Computed values

According to r2SCAN+SOC, tetragonal Ag₃Cu₇(110) [P4mm] (5.8 Å thick film) (remark: doubtful) has a density of states within about 0.2 eV of the Fermi level of 0.268 states/eV per atom. At the DFT-PBEsol level, a neutral missing nickel atom (next to 12 Ni) in tetragonal FeNi₇ [I4/mmm] (32-site supercell) (remark: doubtful: the average over energy may be far from the value at the Fermi level itself, and can even change the other way) shows a spin polarisation near the Fermi level of -58.48 %. According to SevenNet-0 (machine-learned potential), a silver dopant on a magnesium site (next to 4 Mg and 12 Zn) in trigonal Mg₃IrZn₈ [P3m1] (1-in-9 replacement) has a substitution energy of 0.0 eV. According to DFT (r2SCAN), neutral oxygen in an interstitial position in tetragonal Ni₆Zn₂C [P4/mmm] (36-site supercell) has a largest shift of a host atom of 0.307 Å. At the r2SCAN+D3(BJ) level, tetragonal CuGaAl(100) [P4/nmm] (10.2 Å thick film) shows a surface energy of 1.5 J/m2. According to DFT-PBEsol, beta-strontium cyanamide [R-3m] has a volume of 17 Å³/atom. Experimentally, it has a volume of 17.12 Å³/atom (293 K, diffraction). At the hybrid DFT (HSE06) level, a titanium dopant on a tin site in chalcopyrite zinc tin arsenide (with 25% titanium) shows a calculated widest gap near the Fermi level of 1.183 eV and a calculated gap between filled and empty levels of 1.183 eV. Measurements on undoped ZnSnAs2 (I-42d) find a band gap of 0.7 eV (polycrystal, thermal gap from Arrhenius slope of high-temperature conductivity). According to HISS, tetragonal PdCu₈(100) [I4/mmm] (7.6 Å thick film) has a calculated band gap of 0.0 eV. According to DFT-PBEsol, tetragonal CdSiSb₂(110) [I-42d] (6.7 Å thick film) has a surface energy of 0.5 J/m2. At the AM05 level, tetragonal Y₅NiAu₄(101) [P4/mmm] (10.3 Å thick film) (remark: doubtful: it includes the strain energy of another functional's geometry) shows a surface energy of 1.5 J/m2. According to HSE06+D3(BJ), beta-gallium selenide has a calculated widest gap near the Fermi level of 1.867 eV and a calculated gap between filled and empty levels of 1.867 eV. As measured, GaSe (P63/mmc) has a band gap of 2.0 eV. At the DFT (LDA) level, orthorhombic Cu₂SiSe₂S [Cmc2₁] (remark: doubtful: it includes the strain energy of another functional's geometry) shows a formation energy of -0.3 eV/atom. At the DFT (LDA) level, orthorhombic Pt₆Ni₅Si(010) [Cmmm] (11.5 Å thick film) (remark: doubtful: it includes the strain energy of another functional's geometry) shows a surface energy of 2.8 J/m2. At the DFT-PBEsol level, a neutral missing silicon atom (site 2 of 3) in tetragonal Ca₂CoPt₃Si₄ [P-4m2] (30-site supercell) shows a density of states within about 0.4 eV of the Fermi level of 0.518 states/eV per atom, a spin polarisation near the Fermi level of 5.26 % and a largest spin moment on one atom of 0.464 μB. At the DFT (r2SCAN) level, orthorhombic La₂Ir₄Ge₃Si [C222] shows a density of states within about 0.4 eV of the Fermi level of 0.496 states/eV per atom. According to DFT (LDA), orthorhombic CaNiIn₄(110) [Cmcm] (12.7 Å thick film) (remark: doubtful: it includes the strain energy of another functional's geometry) has a surface energy of 1.0 J/m2.